First-principles data

compound, symmetry, functional, remark, net magnetization [Bohr magnetons per atom], measured
Rb3SiF7, "Pm-3m, #221", r2SCAN, -, 0.0, -
YCa3GeSi5, "Amm2, #38", r2SCAN, -, 0.0, -
VCoKO4, "I-4, #82", PBE, -, 0.0, -
Co2Rb5O7, "Fmm2, #42", r2SCAN+U, -, 0.1, -
CoFe5O8, Pmna, r2SCAN+U, -, 0.5, -
CdCs4P2, "R-3m, #166", r2SCAN+rVV10, -, 0.0, -
Hg3K2S4, "Ibam, #72", r2SCAN, -, 0.0, -
Sr2Li17, "C2/m, #12", r2SCAN, -, 0.0, -
ZrYO2N, "Pna2_1, #33", r2SCAN, -, 0.0, -
Sn2TlCa, "P4/mmm, #123", r2SCAN, -, 0.0, -
TiMo, Fd-3m, PBE, -, 0.0, -
IrReTa, "P6_3/mmc, #194", r2SCAN, -, 0.0, -
Ra3BiO3Br3, P21/m, r2SCAN+rVV10, -, 0.0, -
Ga5PtNp, "P4/mmm, #123", r2SCAN, -, 0.0, -
NiYb2H, "Cmcm, #63", r2SCAN, the magnetic order is undecided, 0.1, -
ZnRh3, "Pm-3n, #223", r2SCAN, -, 0.5, -
chromium(III) telluride, "P-31c, #163", r2SCAN, -, 1.2, net moment 0.8 μB/atom (from magnetisation measurements)
L10 iron platinum, "P4/mmm, #123", r2SCAN, -, 1.8, net moment 1.7 μB/atom
AlNaK2Sb2, "Ibam, #72", PBE, -, 0.0, -
Ag5NdAs2, "P4/nmm, #129", r2SCAN, 4f moments left out, 0.0, -
Cr3Mn2O8, "C2/m, #12", r2SCAN+U, -, 1.2, -
caesium zirconate, "Cmcm, #63", r2SCAN+rVV10, -, 0.0, -
RbBrCl2, "R-3m, #166", r2SCAN, -, 0.0, -
ScAlAs2, I-42d, HSE06, -, 0.0, -
InBaLiSb2, "P2/m, #10", PBE, -, 0.0, -
xenon difluoride, "I4/mmm, #139", r2SCAN+D4, -, 0.0, -
HgTlCl3, "Pnma, #62", r2SCAN+rVV10, -, 0.0, -
TaBa2O3N, "Immm, #71", r2SCAN, -, 0.0, -
V4TiO6, "P-31m, #162", r2SCAN+U, -, 0.0, -
ZrScTlS4, "C2/c, #15", r2SCAN+rVV10, -, 0.0, -
AlNa3P2, "Ibam, #72", r2SCAN+rVV10, -, 0.0, -
Al2Zn2Pu, "I4/mmm, #139", PBE, -, 0.0, -